| Formula | Space group | System | Theory | Remark | Result | experiment |
|---|---|---|---|---|---|---|
| AsNbO4 | Cmmm, no. 65 | - | PBEsol | - | formation energy per atom -1.92 eV atom⁻¹ | - |
| Y2Ga3AlN6 | Cm | - | r²SCAN | - | orientationally averaged effective hole mass (harmonic average) 1.257 m₀ | - |
| AuIn4Sb5 | R3m, no. 160 | - | PET-OMat-S (machine-learned potential) | - | bulk modulus B0 40 GPa | - |
| NbLuSe6 | Pm, no. 6 | P = 4 GPa | LDA | - | N(E) within ~0.2 eV of EF 0.261 states/eV per atom | - |
| wurtzite gallium(III) phosphide | - | +1.5% isotropic strain within the (0001) plane | TASK | - | calculated minimum direct band gap 1.946 eV | GaP (P63mc): band gap 2.19 eV (nanostructure, film, 10 K, photoluminescence excitation) |
| L11 CuPt | - | +2% [0001] uniaxial strain | PET-OMat-S (machine-learned potential) | - | V/N 14.1 Å^3/atom | - |
| InScN2 | P4/mmm, no. 123 | - | r²SCAN | doubtful | orientationally averaged effective hole mass (harmonic average) 0.522 m₀ | - |
| α-germanium monotelluride | R3m, no. 160 | - | LDA | - | elastic modulus C33 63.00 GPa; elastic modulus C44 45.10 GPa; ν (Hill average) 0.202; polycrystalline longitudinal sound velocity 3.853 km/s; speed of sound (shear waves, polycrystal) 2.355 km/s; ΘD (elastic) 262.2 K | Poisson's ratio 0.25 (rhombohedral, ceramic, 300 K, derived from ultrasonic sound velocities), longitudinal speed of sound 2.98 km/s (polycrystal, 300 K, resonant ultrasound), transverse speed of sound 1.959 km/s (rhombohedral, ceramic, 300 K, ultrasonic flaw detector), Debye temperature 205 K (trigonal, distorted NaCl, calorimetric, 3-D Debye fit to heat capacity, 50 K to room temperature) |
| NbZr4CrN6 | P-3m1, no. 164 | lattice fixed to that of CrTi4NbN6 | HSEsol | - | net spin moment 0.18 μB per atom | - |
| AsGaSe2Te | R3m, no. 160 | - | PBE+D3(BJ) | - | V/N 23.6 Å^3/atom | - |
| MoWS2Se2 | P-6m2, no. 187 | +1.5% isotropic strain within the (0001) plane | GFN1-xTB (tight binding) | doubtful: it relaxed to a cell whose proportions differ from the given one's by over 8% | calculated minimum direct band gap 0.391 eV | MoWS2Se2 (alloy, P63/mmc): optical gap 1.74 eV (nanostructure, UV-Vis absorbance) |
| TiHfCSi | R3m, no. 160 | +1.5% isotropic strain within the (0001) plane | PBE | - | N(E) within ~0.2 eV of EF 0.445 states/eV per atom; mean carrier speed at the Fermi energy 4.521 10⁵ m/s; E_strain 4.329 meV atom⁻¹; mean in-plane stress σ∥ (positive = tensile) 3.337 GPa | - |
| hexagonal tungsten silicide | P6422, no. 181 | - | PET-OMat-S+D3(BJ) (machine-learned potential) | - | V/N 13.2 Å^3/atom | WSi2 (I4/mmm): volume 13.48 Å³/atom (diffraction) |
| RbN2 | I4/mmm, no. 139 | - | PBEsol+D3(BJ) | - | V/N 20.0 Å^3/atom | - |
| SiSn | P3m1, no. 156 | - | PBE | doubtful: it includes the strain energy of another functional's geometry | formation energy per atom 0.18 eV atom⁻¹ | - |
| Sn3TiO8 | Immm, no. 71 | -4.5% [100] uniaxial strain | PBE | without LO-TO splitting | highest-frequency Γ mode without LO–TO splitting 730 cm⁻¹ | - |